Simulation summary

Calculations on ordered scheelite-type Bi3FeMo2O12 with HSE06, corrected for spin-orbit coupling yield a computed band gap of 3.5 eV.
In the lab, ZnTa2O6 (Pbcn) shows a band gap of 4.36 eV. Calculations on trirutile ZnTa2O6 with r2SCANh yield a computed least direct gap of 4.31 eV.
In experiments on CdGeAs2 (I-42d), the bulk modulus is 70 GPa. Calculations on chalcopyrite CdGeAs2 with HSE06+D3 yield a bulk modulus of 70 GPa.
With DFT (r2SCAN), we obtain for orthorhombic BiTaO4 (remark: of the electrons alone, at long wavelengths) a birefringence of 0.0629.
Experimentally, BPO4 (I-4) has a volume of 10.38 Å³/atom (diffraction). With MS2, we obtain for cristobalite-type BPO4 a volume of 10 Å³ per atom.
When FeSe2 (Pnnm) is measured, the Debye temperature is 366 K (calorimetric, near 0 K, from T^3 law). With vdW-DF2, we obtain for ferroselite (FeSe2) a longitudinal speed of sound of 5.32 km/s, a transverse speed of sound of 3.30 km/s and a Debye temperature of 407 K.
When Zn3In2S6 (P3m1) is measured, the band gap is 2.8 eV (optical absorption). Calculations on Zn3In2S6 [P3m1, No. 156] with r2SCANh yield a computed least direct gap of 0.77 eV.
Calculations on Ba3Bi2TeO9 [P-3c1, No. 165] (on the r2SCAN structure) with LC-ωPBE yield a computed least direct gap of 7.89 eV.